Simulation summary

formula	space group	system	functional	remark	result	measured
La2NCl	R-3m	-	r2SCAN	-	D(E) averaged from about 0.2 eV below to about 0.2 eV above E_F 0.273 states/eV per atom; avg. Fermi velocity v_F 3.970 10⁵ m/s; Drude ħω_p (rms average over x, y and z) 2.545 eV; bare in-plane plasma frequency ω_p,ab 3.058 eV; ω_p ∥ c 0.856 eV; direction-averaged ρλ 41.13 10⁻¹⁶ Ω m²	-
zinc-blende gallium nitride	-	uniaxial [111] strain of +0.75%	PBEsol	-	energy relative to the unstrained structure 0.685 meV/atom; axial stress under uniaxial loading (tensile positive) 2.667 GPa	-
La₃P₂Te	Immm	-	MACE-MPA-0 (machine-learned potential)	-	V/N 29.7 Å³/atom	-
SbGa₃Se₄TeS	Cm	-	HSE06	-	crystallographic density D_x 4.646 g/cm³; nearest-neighbor distance averaged over all atoms 2.418 Å; unit cell dimension a 13.55 Å; b lattice parameter 3.953 Å; cell length c 12.70 Å; β angle of the conventional unit cell 122.1 °	-
Nb₆RuAu	Pm3̄	-	BLYP	-	D(E) averaged from about 0.2 eV below to about 0.2 eV above E_F 0.845 states/eV per atom	-
GaAs	P42/mnm	+2.4% biaxial strain in the (001) plane	evGW0@r2SCAN	-	computed lowest direct bandgap 1.243 eV	unstrained GaAs (sphalerite, F-43m): band gap 1.42 eV (298 K)
NbPt₂	I4/mmm	-	r2SCAN+SOC	-	V/N 16.2 Å³/atom	NbPt2 (Immm): volume 15.60 Å³/atom (diffraction)
BeTe	P42/mnm	-	r2SCAN	-	crystallographic density D_x 4.760 g/cm³; nearest-neighbor distance averaged over all atoms 2.430 Å; unit cell dimension a 6.888 Å; cell length c 4.018 Å; minimum distance from Be to any other atom 2.430 Å	BeTe (F-43m): density 5.09 g/cm³
Cu₇AgS₄	Cm	-	vdW-DF-C09	doubtful: it relaxed to a cell whose proportions differ from the given one's by over 8%	ΔH_f -0.17 eV atom⁻¹	-
gallium arsenate (GaAsO₄)	F4̄3m	-	PBEsol	-	ν_H 0.399; longitudinal sound velocity v_l (polycrystalline) 6.967 km s⁻¹; transverse sound velocity v_t of the polycrystalline aggregate 2.862 km s⁻¹; θ_D from the mean sound velocity 347.6 K	-
BaSrBeAs2	Cmc21	-	optB88-vdW	doubtful: it includes the strain energy of another functional's geometry	ΔH_f -0.97 eV atom⁻¹	-
SrPdSb	P6̄m2	uniaxial [11̄00] strain of +2%	HSE06	-	V/N 27.6 Å³/atom	-
Al₄SbAs₃	P4̄3m	-	r2SCAN	-	computed band-gap energy 1.11 eV	-
CaBi₂O₆	P3̄1m	biaxially strained by +0.5% in the (0001) plane	r2SCAN	-	energy relative to the unstrained structure 0.548 meV/atom; half-trace of the in-plane stress tensor (compression negative) 1.189 GPa	-
LiAlTe2O8	C2/m	-	SevenNet-0+D3(BJ) (machine-learned potential)	-	modulus of rigidity (Hill average) 33.41 GPa; VRH Young's modulus 81.42 GPa; ν_H 0.219; longitudinal sound velocity v_l (polycrystalline) 4.413 km s⁻¹; transverse sound velocity v_t of the polycrystalline aggregate 2.649 km s⁻¹; θ_D from the mean sound velocity 379.8 K	-
Zn₂AlNO₂	Cmc2₁	-	r2SCAN	-	electron effective mass m* 0.27 m_e	-
In₃GaAlP₅	Cm	under 2 GPa	HSE06	-	computed lowest direct bandgap 2.157 eV	-
NiB	Pnma	-	SCAN	-	V/N 7.9 Å³/atom	NiB (Cmcm): volume 8.02 Å³/atom (diffraction)
CoPt₃Si₈	Pm3̄m	-	r2SCAN-L	-	V/N 15.2 Å³/atom	-
Cs5HBr3F	Cm	-	r2SCAN	-	ΔH_f -1.86 eV atom⁻¹	-
Ba2SH2	P-3m1	-	SevenNet-0 (machine-learned potential)	-	ΔH_f -1.17 eV atom⁻¹	-
Ru5Ni	P-6m2	-	PBEsol	-	D(E) averaged from about 0.2 eV below to about 0.2 eV above E_F 0.960 states/eV per atom	-
In₂BP₃	I4̄m2	biaxially strained by -1% in the (001) plane	M11	-	computed lowest direct bandgap 5.511 eV	-
Pb₃Zn₂Se₂Te₃	R3m	constrained to the Hg₃Zn₂Se₂Te₃ lattice	PET-OMat-S (machine-learned potential)	-	lowest zone-centre optic mode frequency (negative when imaginary) -38.90 cm-1	-
barium aluminum niobate (Ba₂AlNbO₆)	Fm3̄m	uniaxial [111] strain of +2.4%	PBEsol	-	lowest zone-centre optic mode frequency (negative when imaginary) 123.0 cm-1; ε_∞ (isotropic average) 4.947; n_avg (long-wavelength limit, mean over directions) 2.224; birefringence n_∥ − n_⊥ relative to the optic axis 0.011	-
K₂AlGaTe₄	I4̄2m	-	PBEsol	doubtful	static k value 10.8	-
antimony trisulfide (Sb₂S₃)	P2₁/c	+1.6% biaxial strain in (010), no Poisson relaxation	r2SCAN+D3(BJ)	-	nearest-neighbor distance averaged over all atoms 2.468 Å; shortest Sb–X distance (X in the first shell) 2.439 Å; longest Sb bond length in the first coordination shell 2.523 Å	-
silicon monotelluride (SiTe)	Cmc2₁	-	rSCAN	-	computed band-gap energy 0.62 eV	SiTe (amorphous): optical gap 1.24 eV (mobility edge to mobility edge transition, pump-probe reflectivity)
Ag₂ZnSnS₂Te₂	Fmm2	-	vdW-DF-cx	-	computed band-gap energy 0.00 eV	-
MgGeP2	I-42d	-	PBEsol	-	C44 44.56 GPa; ν_H 0.308; longitudinal sound velocity v_l (polycrystalline) 6.021 km s⁻¹; transverse sound velocity v_t of the polycrystalline aggregate 3.172 km s⁻¹; θ_D from the mean sound velocity 377.4 K	-
AuGaSTe	Cc	-	r2SCAN	without LO-TO splitting	highest optical phonon frequency at Γ 378 cm-1	-
Cd2Zn4S3Se3	P3m1	-0.5% biaxial strain in the (10-10) plane	r2SCAN	-	lowest zone-centre optic mode frequency (negative when imaginary) 27.08 cm-1	-